Calculated properties

When unstrained TiO2 (rutile, P42/mnm) is measured, the highest zone-centre phonon is 826 cm⁻¹ (B2g, highest Raman-active mode). When the titanium oxide TiO2 (Fd-3m) ((110) in-plane biaxial strain of -0.75%) is calculated with DFT (PBEsol) (remark: without LO-TO splitting), the maximum zone-center phonon frequency (no LO-TO splitting) is 997 cm-1.
Experimentally, YNbO4 (C2/c) at ambient pressure has a band gap of 4.4 eV (transmittance). We ran GW (G0W0@PBE) on YNbO4 (P-4m2) (at 20 GPa) and found that its calculated minimum direct band gap is 3.333 eV.
When Mn2Fe2PtNi3 intermetallic (Amm2) (under uniaxial strain of +1% in the [100] direction) is calculated with WC, the magnetic moment per atom is 1.8 μB per atom.
As measured, unstrained WO3 (P21/c) has a volume of 13.24 Å³/atom (diffraction). We ran PET-OMAD-S (machine-learned potential) on WO3 (Pm-3m) (-1.5% uniaxial strain along [110]) and found that its volume per atom is 14 Å³/atom.
We ran PET-OMat-S (machine-learned potential) on the barium manganese iron oxide Ba2MnFeO6 (P4/mmm) and found that its shear modulus (VRH average) is 74.75 GPa, its VRH-averaged elastic modulus E is 183.4 GPa, its c11 is 188.4 GPa, its c12 is 69.87 GPa, its c13 is 75.10 GPa and its c33 is 191.6 GPa.
We ran DFT (PBE) on ZnIn4GeN6 (Cm) and found that its mean Ge-site bond distance (CN = 4) is 1.904 angstrom.
We ran DFT (PBEsol) on the titanium vanadium oxide TiVO4 (Cmmm) (under uniaxial strain of -3% in the [001] direction) and found that its electronic DOS in a window of about ±0.2 eV centered on the Fermi energy is 0.443 states/eV per atom, its spin polarisation in the vicinity of the Fermi level is 92.35 % and its largest atomic spin magnetic moment is 0.927 μB.
When TiSiC2 (Ima2) is calculated with DFT (PBEsol), the bulk modulus B is 189 GPa.